Simulation summary

formula; space group; system; theory; remark; result; lab value
monoclinic Cl3IPt; C2/m; ε_biax = -2.4% in the (001) plane; r²SCAN+D3(BJ); -; lowest zone-center optical phonon frequency (negative if imaginary) 59.95 cm⁻¹; -
monoclinic Mg2PbSe4Zn; Pm; -; PBEsol+D3(BJ); doubtful: it includes the strain energy of another functional's geometry; E_f -0.7 eV atom⁻¹; -
In3AlGa2P5Bi; Cm; -; r²SCAN+SOC; doubtful: it includes the strain energy of another functional's geometry; E_f -0.3 eV atom⁻¹; -
orthorhombic O4Sn3Zn; Pmm2; -; vdW-DF-C09; without LO-TO splitting; ω_max(Γ) 542 cm⁻¹; -
cubic BiTe; Fm-3m; -; DFT (PBEsol); without LO-TO splitting; ω_max(Γ) 101 cm⁻¹; BiTe (P-3m1): highest zone-centre phonon 128 cm⁻¹ (film, Raman at room temperature)
tetragonal Cu3Ga4Pt; P4/mmm; constrained to the Ir3PtGa4 lattice; HSE06 hybrid DFT; -; near-Fermi-level density of states (DOS, window half-width ≈ 0.2 eV) 0.251 states/eV per atom; -
cubic AlCoHfRu; F-43m; -; PET-OMat-S (machine-learned potential); -; "vL (polycrystal) 5.450 km/s; S-wave velocity of the polycrystalline material 2.997 km/s; ΘD (elastic) 407.8 K"; -
K2PF5; I4mm; -; DFT (PBEsol); -; bulk modulus B0 20 GPa; -
hexagonal AgBaSb; P-6m2; -; MS-PBEl; -; "near-Fermi-level density of states (DOS, window half-width ≈ 0.2 eV) 0.154 states/eV per atom; average Fermi velocity 2.042 10⁵ m/s"; -
LaYCu2In6; Amm2; -; HISS+SOC; -; calculated energy band gap 0.0 eV; -
Pd2InAl; P4/mmm; -; DFT (PBEsol); -; E_f -0.7 eV atom⁻¹; -
orthorhombic As3Ga3In2P2; Imm2; -; DFT (PBEsol); -; calculated Eg^dir 0.272 eV; -
orthorhombic Al2Rh; Pmmm; constrained to the Al2Cu lattice; BEEF-vdW; doubtful: it relaxed to a cell whose proportions differ from the given one's by over 8%; calculated energy band gap 0.0 eV; -
rhombohedral Br6MoNa2; R-3; -4.5% strain along the [11-20] axis, no transverse cell relaxation; r²SCAN+rVV10; -; "near-Fermi-level density of states (DOS, window half-width ≈ 0.2 eV) 0.392 states/eV per atom; spin polarisation near the Fermi level 100 %; highest spin moment of any atom 1.680 μB; strain-induced change in total energy 6.583 meV per atom; σ (uniaxial, tension positive) -1.677 GPa"; -
rhombohedral Br6CdPb; R-3; -; BEEF-vdW; -; "G_Hill 7.71 GPa; VRH-averaged elastic modulus E 19.98 GPa; C11 23.65 GPa; C12 9.04 GPa; C13 12.86 GPa"; -
monoclinic BiO4Ta; Cm; -; vdW-DF-cx; doubtful: it includes the strain energy of another functional's geometry; E_f -2.3 eV atom⁻¹; -